Computed values

Within PBEsol, a (001)-oriented As1 Ir1 Te1 surface (P21/c, #14) (15.5 Å thick film) is found to have a calculated min. direct gap of 0.377 eV.

The (100) surface of Al2S3 (aluminum sulfide) (C2/m, #12) (22.3 Å thick film) was studied in HSE06, where its calculated min. direct gap equals 2.704 eV. Measurements on bulk Al2S3 (α, P61) find a band gap of 4.1 eV (300 K).

A two-dimensional crystal of I7 Nb3 Te1 (P3m1, #156) (2 layers thick) was studied in rev-vdW-DF2 (remark: doubtful: the gap is so narrow that the bands may be crossed or inverted), where its calculated min. direct gap equals 0.159 eV.

Within MS-B86bl, the (001) surface of Ba3SnCl2 (barium tin chloride) (Immm, #71) (13.7 Å thick film) is found to have a calculated min. direct gap of 0.368 eV.

Within HSE06, HgZn2S3 (mercury zinc sulfide) (P21, #4) is found to have a calculated min. direct gap of 1.834 eV.

Within HSE06, LiTaIrAl intermetallic (F-43m, #216) is found to have a calculated min. direct gap of 2.055 eV and a mh* (harmonic average over directions) of 0.308 mₑ.

a (110)-oriented wurtzite-stannite Li2CdGeS4 surface (10.2 Å thick film) was studied in HSEsol, where its calculated min. direct gap equals 3.679 eV. Experiment gives bulk Li2CdGeS4 (Pmn21) a band gap of 3.1 eV (powder, diffuse reflectance).

Within HSE06, the (001) surface of BaLa2SnO6 (barium lanthanum tin oxide) (P21/c, #14) (17.4 Å thick film) is found to have a calculated min. direct gap of 3.869 eV.

Within r2SCAN, α-HGaO2 (Pnma, #62) is found to have a calculated min. direct gap of 4.381 eV. Experiment gives HGaO2 (α, Pnma) an optical gap of 5.27 eV (direct allowed transition, sol-gel dip-coated film on quartz, UV-VIS absorption).

a (010)-oriented Cd2 Pb4 S3 Se3 surface (C2/m, #12) (12.4 Å thick film) was studied in HISS+SOC, where its calculated min. direct gap equals 1.569 eV.

a (11-20)-oriented Hg1 S1 Te3 Zn3 surface (P3m1, #156) (4.2 Å thick film) was studied in HSE12s, where its calculated min. direct gap equals 3.189 eV.

Na5InS4 (sodium indium sulfide) (P21/m, #11) was studied in r2SCAN, where its calculated min. direct gap equals 2.597 eV.

Within HISS, P1 S3 Zn1 (P-1, #2) is found to have a calculated min. direct gap of 4.531 eV.

Within HSE06, a (110)-oriented Ba1 O1 S1 Zn1 surface (Pca21, #29) (10.2 Å thick film) is found to have a calculated min. direct gap of 3.139 eV.

Within LDA, a two-dimensional crystal of As1 Nb1 O4 (P-1, #2) (2 layers thick) is found to have a calculated min. direct gap of 2.931 eV.

Within HISS, the (100) surface of Zn2CdTe3 (Cmc21) (6.6 Å film) is found to have a calculated min. direct gap of 3.333 eV.